## WTi2C2Si (P3m1)
r²SCAN+D3(BJ)+SOC results
average DOS within approximately ±0.4 eV of the Fermi level: 0.379 states/eV per atom

## GdOs2Si2 (I4/mmm), (100) slab, 8.3 Å thick layer
PET-OMat-S (machine-learned potential) results
surface formation energy: 2.91 J m-2

## palmierite-type Ba3Nb2O8, Ge substituting for Nb (Ge(Nb)), 1 in every 4 substituted
r2SCAN results
net μ_spin per cell: 1 Bohr magnetons
largest atomic spin magnetic moment: 0.350 Bohr magnetons

## TiNb2Mo5 (I4/mmm)
PBEsol results
E_f: -0.11 eV atom⁻¹

## Ba3Ru2O7 (I4/mmm)
GAM results
average DOS within approximately ±0.4 eV of the Fermi level: 0.327 states/eV per atom
spin polarization ratio near the Fermi energy: -50.41 %
largest atomic spin magnetic moment: 1.650 Bohr magnetons

## Cu2Sb-type MnAlGe (P4/nmm)
MS-B86bl results
average DOS within approximately ±0.4 eV of the Fermi level: 0.372 states/eV per atom
spin polarization ratio near the Fermi energy: -12.32 %
largest atomic spin magnetic moment: 1.969 Bohr magnetons
expt.: ordered moment 1.4 μB (powder, for Mn, neutron diffraction)

## Ca3MgLa2Pt4 (C222)
r2SCAN results
V/N: 24.4 Å3/atom

## SrAl12 (I4/mmm), neutral Al vacancy (site 3 of 3), 52-atom cell
r2SCAN results
average outward movement of the atoms coordinating the defect site: -0.013 Å
maximum displacement of a host atom from its unrelaxed position: 0.113 Å